First-principles data

Zn2SbMn3O8 (space group R-3m)
functional: optPBE-vdW
remark: not the ground state
net spin moment: 1.0 μB per atom

TiRuCoCu (space group Pmmm)
functional: MS2
net spin moment: 0.4 μB per atom

CuCoCl$_3$ (space group Cmc2$_1$)
functional: r2SCAN+D3(BJ)
net spin moment: 0.6 μB per atom

TaNbV2O6 (space group R3), spins alternating (0001) planes
functional: r²SCAN
net spin moment: 0.2 μB per atom

Pb$_4$Fe$_3$O$_8$Cl (space group P4/mmm)
functional: GGA-PBEsol
net spin moment: 0.7 μB per atom

Pb2FeTaO6 (space group P4/mmm), -2.4% biaxial strain in the (110) plane
functional: r2SCAN+SOC
remark: not the ground state
net spin moment: 0.5 μB per atom

KFeO$_3$ (space group Pm$\bar{3}$m)
functional: rev-vdW-DF2
net spin moment: 0.8 μB per atom

Co$_5$Al (space group P$\bar{6}$2m)
functional: GGA-PBEsol
net spin moment: 1.1 μB per atom

Mn$_3$NP (space group Cmcm), ferromagnetic (100) sheets with alternating magnetization
functional: HSE12
net spin moment: 0.0 μB per atom

Pt$_2$Ni (space group Cmcm)
functional: GGA-PBEsol
net spin moment: 0.4 μB per atom

Fe$_7$InN$_2$ (space group P4/mmm)
functional: SCAN
net spin moment: 1.7 μB per atom

BaMoH$_6$ (space group R$\bar{3}$m)
functional: GGA-PBEsol
net spin moment: 0.3 μB per atom

HfFeBC (space group P4/nmm), (001) in-plane biaxial strain of +4.5%, no out-of-plane cell relaxation
functional: OFR2
remark: not the ground state
net spin moment: 0.3 μB per atom

CeAs$_5$ (space group P2$_1$/m)
functional: HISS
net spin moment: 0.2 μB per atom

bcc Fe (space group Im-3m)
functional: r²SCAN
net spin moment: 2.6 μB per atom
lab value: saturation moment per atom 2.218 μB

VSn$_2$Se$_6$ (space group C2/m), +2% strain applied along the [010] axis
functional: HSE06+D3(BJ)
remark: doubtful: the k-mesh, or the interpolation on it, may be too coarse
net spin moment: 0.1 μB per atom

CrRu$_2$Pt$_6$ (space group C2/m)
functional: r2SCAN+rVV10
remark: not the ground state; doubtful
net spin moment: 0.1 μB per atom

Sr$_3$Cr$_2$O$_8$ (space group R$\bar{3}$m), +0.75% strain applied along the [0001] axis
functional: GGA-PBEsol
net spin moment: 0.2 μB per atom
lab value: unstrained Sr3Cr2O8 (monoclinic, orbitally ordered, C2/c): saturation moment per atom 0.1515 μB (single crystal, in a saturating field, 1.5 K, pulsed high-field magnetisation)

Ti$_3$RuCoCu (space group I4/mmm), -1.5% (001) biaxial strain
functional: r²SCAN
net spin moment: 0.1 μB per atom

Cr$_2$P$_2$O$_7$ (space group C2/m)
functional: PBEsol+SOC
net spin moment: 0.7 μB per atom

Cd2NiO3 (space group P-3m1), spins parallel
functional: HSE
net spin moment: 0.3 μB per atom

OsF$_2$I$_2$ (space group Cmmm)
functional: r2SCAN+rVV10
net spin moment: 0.0 μB per atom

Rh$_2$AgCu$_3$ (space group P4/mmm)
functional: GGA-PBEsol
net spin moment: 0.1 μB per atom

filled skutterudite CaFe$_4$Sb$_{12}$, ferromagnetic (110) sheets with alternating magnetization
functional: SCAN
net spin moment: 0.0 μB per atom

Fe$_7$Al$_2$ (space group P$\bar{3}$m1), P = 10 GPa
functional: GGA-PBEsol
net spin moment: 1.4 μB per atom

YMnFeSi$_2$ (space group F222), P = 6 GPa
functional: GGA-PBEsol
net spin moment: 0.5 μB per atom

InMnVF$_6$ (space group P312)
functional: PBEsol+SOC
net spin moment: 0.8 μB per atom

CoCl$_2$ (space group P$\bar{3}$m1)
functional: MS2
net spin moment: 1.0 μB per atom

Ag$_2$Cr$_2$SnS$_6$ (space group C2/m), C2/m site ordering, fraction of unlike pairs = 67%
functional: r²SCAN
net spin moment: 0.5 μB per atom

IrCu$_2$Ni (space group I4/mmm), -1.6% (100) biaxial strain
functional: GGA-PBEsol
net spin moment: 0.2 μB per atom

Ir$_3$Fe (space group Cmcm)
functional: N12
net spin moment: 0.0 μB per atom

Mg$_2$Y$_2$MnS$_6$ (space group C2/m), cell parameters taken from Mg$_2$Sc$_2$MnS$_6$
functional: GGA-PBEsol
net spin moment: 0.5 μB per atom